Calculated properties

At the DFT (PBE) level, NdLa in R-3m (+1.5% biaxial strain in the (0001) plane) shows a net magnetization of 2.10 μB per atom.
According to PET-MAD-S 1.6 (machine-learned potential), MoGeSi in #107 (+3% (001) biaxial strain) has an average volume per atom of 14.9 Å³/atom.
At the DFT (r2SCAN) level, CdZn3SO3 in Pm (+1.5% biaxial strain in the (001) plane) shows a lowest optical phonon frequency at Γ (imaginary shown as negative) of 40.92 cm⁻¹.
According to DFT (PBE), a nanosheet of InGaTe2 (indium gallium telluride) (remark: doubtful) has a CBM depth below vacuum of 4.15 eV.
At the PET-OMat-S (machine-learned potential) level, YAlN2 (yttrium aluminum nitride) in #156 shows an elastic constant C44 of 39.04 GPa, a Poisson's ratio (Hill) of 0.356, a v_L (polycrystal) of 6.677 km/s, a transverse sound velocity v_t of the polycrystalline aggregate of 3.154 km/s and a Debye temperature from elastic wave velocities of 433.4 K.
At the SevenNet-l3i5 (machine-learned potential) level, RuIr intermetallic in #221 shows an average volume per atom of 14.3 Å³/atom.
According to MACE-MPA-0+D3(BJ) (machine-learned potential), Bi2Sb2SeTe5 in #160 has a B_0 of 38 GPa.
According to DFT (r2SCAN), SiGe in #164 has an average electron effective mass of 0.22 m₀.
According to EAM (force field), FeCo3PtNi3 in P-4m2 has a polycrystalline shear modulus in the Voigt-Reuss-Hill approximation of 60.41 GPa, an E_Hill of 162.9 GPa, an elastic constant C11 of 226.8 GPa, an elastic constant C12 of 152.6 GPa, an elastic constant C13 of 163.0 GPa and an elastic constant C33 of 198.7 GPa.
According to DFT (r2SCAN), LiMgPdSn intermetallic in #216 has an average DOS within approximately ±0.2 eV of the Fermi level of 0.258 states/eV per atom and a mean magnitude of the group velocity on the Fermi surface of 10.15 10⁵ m/s.
According to DFT (PBEsol), Mg3Sb2 (magnesium antimonide) in #164 (-1% (10-10) biaxial strain) has a cell length c of 7.113 angstrom, a density of 4.116 g/cc, an average nearest-neighbor distance of 2.865 angstrom, a smallest first-neighbour distance of antimony of 2.819 angstrom, a distance from antimony to the furthest atom in its first coordination sphere of 3.107 angstrom and a relative change in the (10-10) interplanar spacing of 0.879 %. Experimentally, unstrained Mg3Sb2 (P-3m1) has a density of 4.09 g/cm³. Experimentally, unstrained Mg3Sb2 (trigonal, CaAl2Si2-type, P-3m1) has a = 4.562, c = 7.229 Å (299.45 K, synchrotron powder XRD).
At the PET-OMat-S (machine-learned potential) level, Ru2IrNi in P2/m (at 10 GPa) shows an average volume per atom of 12.9 Å³/atom.
According to PET-OMAD-S (machine-learned potential), NiSi2 (nickel disilicide) in #225 (uniaxially strained by -1.5% along [001]) (remark: without LO-TO splitting) has a maximum zone-center phonon frequency (no LO-TO splitting) of 336 cm⁻¹.
At the DFT (r2SCAN) level, Al5GaN6 (aluminum gallium nitride) in #157 shows a transverse sound velocity v_t of the polycrystalline aggregate of 5.851 km/s and a Debye temperature from elastic wave velocities of 880.6 K.
At the optB88-vdW level, HfCoGa5 intermetallic in #123 (+0.5% (001) biaxial strain) shows an average DOS within approximately ±0.2 eV of the Fermi level of 0.391 states/eV per atom, an energy difference ΔE with respect to the unstrained lattice of 0.476 meV per atom and an avg. in-plane stress (+ = tension) of 0.917 GPa.
At the DFT (PBE) level, Ni3PSn2Cl in R3m (-1% uniaxial strain along [11-20]) shows an a-axis lattice constant of 5.505 angstrom, a cell length c of 13.61 angstrom, a density of 6.739 g/cc, an average nearest-neighbor distance of 2.336 angstrom, a smallest first-neighbour distance of tin of 2.650 angstrom and a distance from tin to the furthest atom in its first coordination sphere of 3.277 angstrom.
At the MACE-MPA-0 (machine-learned potential) level, Cd2SnO4 (cadmium stannate) in #55 shows a B_0 of 136 GPa.
At the PBE+U level, FeI2O6 in P21 shows an a-axis lattice constant of 5.559 angstrom, a b-axis lattice constant of 5.413 angstrom, a cell length c of 9.622 angstrom and a conventional unit cell angle β of 90.80 deg.
According to PET-MAD-S 1.6 (machine-learned potential), InGa2AlSb4 (indium gallium aluminum antimonide) in #160 (remark: without LO-TO splitting) has a maximum zone-center phonon frequency (no LO-TO splitting) of 317 cm⁻¹.
At the GW (G0W0@LDA) level, Cs2ClBr in #123 (+2.4% (001) biaxial strain) shows a theoretical min. direct gap of 6.918 eV.
At the DFT (PBE) level, CuInGeS4 in #82 (+1.2% (001) biaxial strain) shows a theoretical bandgap energy of 1.10 eV.
According to DFT (PBE), ZrSi3O8 in #12 has an orientationally averaged effective hole mass (harmonic average) of 1.621 m₀.
According to PBEsol0, Cd2HgTe3 (cadmium mercury telluride) in #156 has a theoretical bandgap energy of 1.24 eV.
According to SevenNet-0 (machine-learned potential), RbSO2F in P21/m (+1% biaxial strain in the (001) plane) has an energy difference ΔE with respect to the unstrained lattice of 0.375 meV per atom and an avg. in-plane stress (+ = tension) of 0.286 GPa.